Computed values

Crystal, Space group, Case, Functional, Remark, Average volume per atom [Å³ per atom], lab value
Li5As, R32, -, PBE, -, 16, -
WMo2ReS8, Pmm2, -1.2% uniaxial strain along [010], rev-vdW-DF2, -, 18, -
GaAl3As4, Pm, -, GFN1-xTB (tight binding), -, 22, -
BiVO4, Cmmm, -, MACE-MPA-0 (machine-learned potential), doubtful: it relaxed to a cell whose proportions differ from the given one's by over 8%, 13, BiVO4 (Pbcn): volume 13.51 Å³/atom (diffraction)
InGaScAlO6, Cm, -, PBE, -, 12, -
TaNb2N3, C2/m, -, r2SCAN, -, 11, -
In2Sc3N5, Immm, -, PBEsol, -, 12, -
Mg4ZrTiO8, C2/m, +1.5% uniaxial strain along [001], PBEsol, -, 11, -
Cs2SrV4O12, P4/mmm, -, r2SCAN, -, 19, volume 18.41 Å³/atom (diffraction)
TaVO5, P21/m, (001) plane strained biaxially by -1.2%, PET-MAD-S 1.6 (machine-learned potential), -, 13, unstrained TaVO5 (Pnma): volume 16.19 Å³/atom (diffraction)
Mg6S5Se, P3m1, (10-10) plane strained biaxially by +1%, SevenNet-0 (machine-learned potential), -, 24, -
Rb2TiF6, P-3m1, -, PBE, -, 17, -